Computed values

B7NAs6 [R3] was studied in PET-OMat-S+D3(BJ) (machine-learned potential), where its ΔH_f equals 0.0 eV/atom.

Y2Sc2GaN5 [No. 71] was studied in HSE06 hybrid DFT, where its ΔH_f equals -1.4 eV/atom.

Mg4ZrAg [No. 123] was studied in SCAN, where its ΔH_f equals -0.1 eV/atom.

YAl2 [P6/mmm] was studied in BLYP, where its ΔH_f equals -0.6 eV/atom. As measured, YAl2 (Fd-3m) has a formation enthalpy of -160.4 kJ/mol (Calvet calorimetry).

SrPtGa2Si [No. 107] was studied in r2SCAN meta-GGA, where its ΔH_f equals -0.7 eV/atom.

Cs2MgI3Br [No. 71] was studied in PET-OMAD-S (machine-learned potential), where its ΔH_f equals -1.6 eV/atom.

Within HSE06 hybrid DFT, Ba2SrCaCu [P4/mmm] (remark: doubtful: it includes the strain energy of another functional's geometry) is found to have a ΔH_f of 0.0 eV/atom.

Within DFT-LDA, CaMgS2 [No. 166] is found to have a ΔH_f of -2.0 eV/atom.

Within DFT-LDA, Au3Sn2In [No. 187] is found to have a ΔH_f of 0.0 eV/atom.

Co2Ir2Ni [No. 8] was studied in HSE06 hybrid DFT, where its ΔH_f equals -0.1 eV/atom.

Al2STe2 [No. 44] was studied in DFT (PBEsol), where its ΔH_f equals -0.6 eV/atom.

Rb2TeBrCl5 [No. 8] was studied in DFT (PBEsol), where its ΔH_f equals -1.3 eV/atom.

Within HSE06 hybrid DFT, TiMo2V [F-43m] is found to have a ΔH_f of 0.0 eV/atom.

Within HSE06 hybrid DFT, LaScP2 [No. 166] (remark: doubtful: it includes the strain energy of another functional's geometry) is found to have a ΔH_f of -1.7 eV/atom.

Lu2Sc2InN5 [No. 160] was studied in r2SCAN meta-GGA, where its ΔH_f equals -1.7 eV/atom.

C2I4S2 [No. 14] was studied in PET-MAD-S 1.6+D3(BJ) (machine-learned potential), where its ΔH_f equals 0.3 eV/atom.